{"formula": "α-quartz GeO2", "xc": "HSE06", "calculated smallest direct gap [eV]": 5.162, "experiment": "band gap 6.6 eV (hexagonal, quartz type)"}
{"formula": "L12 Pt3Ag", "xc": "PBE+rVV10L", "volume [Å³/atom]": 15.8, "experiment": "volume 14.83 Å³/atom (diffraction)"}
{"formula": "Sc2Hg3Sb4", "sg": "#215", "case": "under 1 GPa pressure", "xc": "HSE06", "calculated band gap [eV]": 0.94}
{"formula": "Bi2CdS4", "sg": "#122", "case": "under 6 GPa pressure", "xc": "PBE", "calculated band gap [eV]": 0.63}